DFT results

Within SevenNet-0 (machine-learned potential), Ba1 Cu1 O2 Se1 Sr1 (#139) is found to have a K0 of 61 GPa.
Within hybrid DFT (HSE06), SnZr3 (I4/mmm) is found to have a cell volume per atom of 22.5 Å3/atom. In the lab, SnZr3 (Pm-3n) shows a volume of 22.31 Å³/atom (diffraction).
Ca1 Pt2 Ti2 (#139) was studied in DFT (r2SCAN), where its enthalpy of formation equals -0.90 eV per atom.
Within DFT (PBEsol), La3SbBiAs (C2/c) (at 1 GPa) is found to have a DOS within ~0.4 eV of EF of 0.222 states/eV per atom.
Within DFT (r2SCAN), Mo2 Nb1 Si4 V1 (#25) is found to have a cell volume per atom of 14.7 Å3/atom.
Within CHGNet 0.3.0+D3(BJ) (machine-learned potential), cubic monocalcium silicate perovskite (#221) (+1.5% biaxial strain in the (110) plane) is found to have a cell volume per atom of 9.4 Å3/atom. Measurements on unstrained CaSiO3 (P-1) find a volume of 13.23 Å³/atom (diffraction).
Within HSE03, Ge1 Nb1 Si1 V1 (#25) is found to have a DOS within ~0.2 eV of EF of 0.425 states/eV per atom, an average Fermi velocity of 5.088 10⁵ m/s, a GH of 66.75 GPa, a Hill Young's modulus EH of 177.4 GPa, an isotropic Poisson ratio (VRH) of 0.329 and a speed of sound (longitudinal, polycrystalline) of 6.216 km/s.
As1 Au1 Sn1 (#160) was studied in DFT-LDA (remark: doubtful: it includes the strain energy of another functional's geometry), where its enthalpy of formation equals 0.14 eV per atom.